{"compound": "Al1 Ir1 Li2 O4", "space_group": "No. 10", "system": "+2% isotropic strain within the (100) plane", "method": "r²SCAN", "volume [Å³ per atom]": 9.2}
{"compound": "KAg2VO4", "space_group": "I-42m", "method": "SevenNet-l3i5 (machine-learned potential)", "remark": "without LO-TO splitting", "top optical phonon [cm⁻¹]": 733}
{"compound": "In1 Mn1 Sn1", "space_group": "No. 107", "method": "MACE-MPA-0 (machine-learned potential)", "energy of formation [eV per atom]": 0.18}
{"compound": "Fe1 Ga5 La1", "space_group": "No. 123", "method": "TM", "remark": "not the ground state; doubtful", "energy of formation [eV per atom]": -0.38}
{"compound": "Ca1 Co2 Si2", "space_group": "No. 139", "system": "+2.4% isotropic strain within the (001) plane", "method": "r²SCAN", "lowest optical phonon at the zone centre (negative if imaginary) [cm⁻¹]": 204.9}
{"compound": "HP3-SiS2", "system": "-1.6% isotropic strain within the (110) plane", "method": "LDA", "calculated smallest direct gap [eV]": 2.385}
{"compound": "In4GaAsSb4", "space_group": "Imm2", "system": "at 1.5 GPa", "method": "PBE0", "calculated band gap [eV]": 0.90}
{"compound": "Al3 Rh1 Ru2", "space_group": "No. 65", "system": "keeping the Ru2NiAl3 lattice", "method": "HISS", "density of states within about 0.2 eV of the Fermi level [states/eV per atom]": 0.234}
{"compound": "Ca3 O1 Si1", "space_group": "No. 74", "system": "-2% isotropic strain within the (001) plane", "method": "PET-MAD-S 1.6 (machine-learned potential)", "energy relative to the unstrained cell [meV/atom]": 7.878, "mean in-plane stress, positive in tension [GPa]": -3.150}
{"compound": "Cu3 Si1", "space_group": "No. 123", "method": "GGA-PBEsol", "volume [Å³ per atom]": 11.8}
{"compound": "Mo4 Ta1 W1", "space_group": "No. 65", "method": "r²SCAN", "density of states within about 0.2 eV of the Fermi level [states/eV per atom]": 0.452}
{"compound": "delafossite ScCuO2", "space_group": "R-3m", "method": "HSE", "calculated smallest direct gap [eV]": 3.684, "experimental value": "optical gap = 3.88 eV (3-layer polytype, powder, UV-vis absorption spectra)"}
{"compound": "Ge5 Sn3", "space_group": "No. 8", "method": "GGA-PBEsol", "remark": "without LO-TO splitting", "top optical phonon [cm⁻¹]": 256}
{"compound": "Ag1 Au1", "space_group": "No. 129", "method": "r2SCAN-L", "energy of formation [eV per atom]": -0.04, "experimental value": "Ag0.5Au0.5 (alloy, Fm-3m): formation enthalpy = -0.95 kcal/mol (solid solution)"}
{"compound": "Au2 Ba1 Se1 Si1 Te3", "space_group": "No. 1", "method": "HSE", "lattice constant a [Å]": 7.029, "lattice constant b [Å]": 7.111, "lattice constant c [Å]": 6.990, "density [g/cm³]": 6.467, "mean distance to the nearest neighbour [Å]": 2.578, "shortest distance from Te to its first shell of neighbours [Å]": 2.525}
{"compound": "Bi1 F4 Tl1", "space_group": "No. 123", "method": "SevenNet-l3i5 (machine-learned potential)", "energy of formation [eV per atom]": -2.25}